| compound | space group | case | functional | remark | theoretical smallest direct gap [eV] | experiment |
|---|---|---|---|---|---|---|
| alpha-trisilicon tetranitride | P31c | -1.2% uniaxial strain along [0001] | HSE06@PBE | - | 6.004 | unstrained Si3N4 (P31c): optical gap 5.6 eV (powder, diffuse reflectance edge) |
| ordered Ga₀.₂₅Al₀.₇₅N | P4̄3m | +2% biaxial strain in the (001) plane | WC | - | 3.071 | Ga0.25Al0.75N (alloy, wurtzite, P63mc): band gap 5.25 eV (film, 300 K, deep-UV photoluminescence) |
| ordered Ge₀.₉Si₀.₁ | I4̄m2 | -2.4% biaxial strain in the (001) plane | r2SCAN | - | 0.747 | - |
| Sn₂Ge₂SeTe₃ | Cm | +1.5% uniaxial strain along [001] | LDA (VWN) | doubtful: the gap is so narrow that the bands may be crossed or inverted | 0.449 | - |
| ZrLi₈O₆ | R3̄ | at 9 GPa | PBE0@PBE | - | 8.141 | - |
| spinel zinc gallium oxide | Fd3̄m | +1.2% uniaxial strain along [111] | HSE06@PBE | - | 4.358 | - |
| HfO2 | Pca21 | +1.5% biaxial strain in the (001) plane, other dimensions held | r2SCAN | - | 5.072 | unstrained HfO2 (monoclinic, P21/c): smallest direct gap 5.61 eV (powder, 300 K, diffuse reflectance) |
| scandium monophosphide (ScP) | F4̄3m | - | PBE | - | 1.623 | ScP (Fm-3m): band gap 1.1 eV |
| AlNaTe₂ | I4/mcm | -0.5% biaxial strain in the (001) plane | HSE06@PBE | - | 1.922 | - |
| GaSbTe₃ | - | two-dimensional (2D) nanosheet | rev-vdW-DF2 | doubtful: the gap is so narrow that the bands may be crossed or inverted | 0.523 | - |
| germanium(II) selenide (GeSe) | - | two-dimensional (2D) nanosheet | PBEsol | doubtful | 0.976 | - |
| ordered Hf₀.₂₅Zr₀.₇₅Se₂ | Pm | - | HSE06@PBE | - | 1.458 | - |